First-principles data

[HSE06, on the structure from r2SCAN] monoclinic Li6SnGe2O9 in C2/m: ε_∞ (HSE06) = 3.26
[HSE06, on the structure from r2SCAN] α-Li2O: ε_∞ (HSE06) = 2.69 [expt.: electronic permittivity 2.68 (infrared reflectivity)]